DFT results

Formula, Symmetry, Case, Functional, Remark, Calculated band gap [eV], experiment
orthorhombic Te3O4, #47, under an applied pressure of 2 GPa, HSE03, -, 0.3, -
rhombohedral FeCoSi4, #166, +2.4% biaxial (0001) strain at constant perpendicular cell length, PBEsol, -, 0.0, -
cubic PbHfO3, #221, -, r2SCAN, -, 2.8, "PbHfO3 (perovskite, Pbam): band gap = 3.4 eV (optical measurement)"
TiSi3C4, P3m1, -, HSEsol, -, 1.8, -
chalcopyrite ZnSnP2, #122, -, HSEsol, -, 1.6, "band gap = 1.66 eV (298 K, direct)"
trigonal TiPt3SSe7, #156, -, PBE+D3(BJ), -, 0.0, -
cubic Li3OBr, #221, in the Li3OCl lattice, GW (G0W0 from PBE), -, 6.5, -
BN, Fmm2, +1.5% biaxial strain in the (010) plane, GW (G0W0 from PBE), -, 4.8, "unstrained BN (hexagonal, P63/mmc): band gap = 6.4 eV (approximate)"
orthorhombic CuBiH4, #65, under an applied pressure of 8 GPa, LDA, -, 0.0, -
2H-SnS2, #164, -, PBE+rVV10L, -, 1.4, "band gap = 2.21 eV (CdI2 type, indirect, optical absorption)"
tetragonal Hf3SnO8, #115, under an applied pressure of 6 GPa, LAK, -, 3.7, -
tetragonal ordered CuIn0.5Al0.5Te2, #82, -, HSE06+D3(BJ), -, 1.5, -
Pb2TiFeO6, P4/mmm, -, WC, -, 0.0, -
rhombohedral Sb2SSeTe, #160, -1.5% equibiaxial strain in (0001), GW (G0W0 from PBE), "doubtful: the step to a band edge, which was taken from another method's bands, may not hold here", 0.3, -
hexagonal HfC, #186, -, HSE06@PBE, -, 1.3, -
tetragonal Cs4SnWCl12, #123, -, r2SCAN, -, 0.0, -
orthorhombic RbYCdN2, #16, +2.4% biaxial (100) strain at constant perpendicular cell length, PBEsol, -, 0.2, -
PbSi4C5, R3m, -, r2SCAN, -, 0.2, -
trigonal TaWS2Se2, #156, -0.5% equibiaxial strain in (0001), r2SCAN, -, 0.0, -
monoclinic Nb6CP5, #10, -, SCAN, -, 0.0, -
monoclinic ordered Sc0.25In0.75N, #6, -, HSE06, -, 1.7, -
trigonal InGa2P3, #156, "uniaxial ε_[0001] = -3%, ε_⊥ = 0", GW (G0W0 from PBE), -, 1.8, -
Mo4SSe4Te3, Pm, -, HSEsol, -, 1.1, -
tetragonal TiMoCoAl5, #123, -, WC+SOC, -, 0.0, -
rhombohedral ordered Al0.5In1.5O3, #146, -1.6% equibiaxial strain in (0001), PBE, -, 1.8, -
ordered Sn0.5Si0.5SSe, -, "two-dimensional (2D) nanosheet, in the SnGeS2Se2 lattice", PBE, -, 0.3, -
nitratine (NaNO3), -, -, HSE06@PBE, -, 5.2, -
trigonal ordered W0.25Mo0.75N, #164, "uniaxial ε_[0001] = -2.25%, ε_⊥ = 0", r2SCAN, -, 0.0, -
tetragonal SmPtNiSi2, #107, -, PBEsol, -, 0.0, -
LiInO2, R-3m, -, r2SCAN, -, 2.4, "LiInO2 (tetragonal, I41/amd): band gap = 4.0 eV (powder, UV-vis diffuse reflectance)"
monoclinic ordered BeZnS0.5Te1.5, #8, +3% equibiaxial strain in (001), PW91, -, 1.2, -
AuScZn2, Fm-3m, -, r2SCAN, -, 0.0, -